DFT results

When La5Pt6 (Cmmm) is calculated with DFT (r2SCAN), the E_form is -1.23 eV atom⁻¹. When Ni6AlGe (P4/mmm) is calculated with DFT (r2SCAN), the E_form is -0.34 eV atom⁻¹. We ran HSE06+D3 on GaCdCuS₃ (Cc) and found that its E_form is -0.71 eV atom⁻¹. We ran r2SCAN+rVV10 on chalcopyrite magnesium silicon arsenide (I4̄2d) (ISPIN = 1) and found that its E_form is -0.41 eV atom⁻¹. When Sn5Se6 (C2/m) is calculated with r2SCAN+rVV10, the E_form is -0.42 eV atom⁻¹. We ran DFT (r2SCAN) on PtFe₄ (I4/mmm) and found that its E_form is -0.14 eV atom⁻¹. When FePrO3 (Pnma) is measured, the formation enthalpy is -1365 kJ/mol (compiled experimental thermochemistry). We ran r2SCAN+U on FePrO₃ perovskite and found that its E_form is -2.78 eV atom⁻¹. We ran r2SCAN+rVV10 on GaCd₂CuTe₄ (I4̄2m) and found that its E_form is -0.39 eV atom⁻¹. When VSnO₄ (Cmmm) is calculated with r2SCAN+U, the E_form is -2.19 eV atom⁻¹. We ran DFT (r2SCAN) on Ni₄CoRa₂Si₄ (C2/m) and found that its E_form is -0.44 eV atom⁻¹. We ran DFT (r2SCAN) on Y2O2Te (P-3m1) and found that its E_form is -3.17 eV atom⁻¹. We ran r2SCAN+rVV10 on ScCuSe₂ (Pnma) and found that its E_form is -1.28 eV atom⁻¹. We ran r2SCAN+rVV10 on Pb₄Se₃S (P4/mmm) and found that its E_form is -0.66 eV atom⁻¹. When silicon monoselenide (Pnma) is calculated with r2SCAN+rVV10, the E_form is 0.03 eV atom⁻¹. We ran DFT (r2SCAN) on SnHgK₂Se₄ (I4̄2m) and found that its E_form is -0.87 eV atom⁻¹. We ran DFT (r2SCAN) on hafnium zirconate (P2₁/c) and found that its E_form is -3.72 eV atom⁻¹. We ran r2SCAN+U on KNi₃P₃O₁₁ (P2₁/c) and found that its E_form is -2.17 eV atom⁻¹. We ran r2SCAN+U on Ti₄Fe₆O₁₅ (P1̄) and found that its E_form is -2.41 eV atom⁻¹. We ran DFT (r2SCAN) on Sc₂CaO (R3̄m) and found that its E_form is -1.39 eV atom⁻¹. When Mo6Fe7 (R-3m) is calculated with DFT (r2SCAN), the E_form is 0.13 eV atom⁻¹. When NbNiSr₂O₆ (Fm3̄m) is calculated with DFT (r2SCAN), the E_form is -2.68 eV atom⁻¹. When Ga₄HgP₄Se (R3m) is calculated with DFT (r2SCAN), the E_form is -0.45 eV atom⁻¹. When CoFeVGe (F4̄3m) is calculated with DFT (r2SCAN), the E_form is -0.18 eV atom⁻¹. We ran r2SCAN+rVV10 on MgBa₄Si₂N₆ (Fddd) and found that its E_form is -1.22 eV atom⁻¹.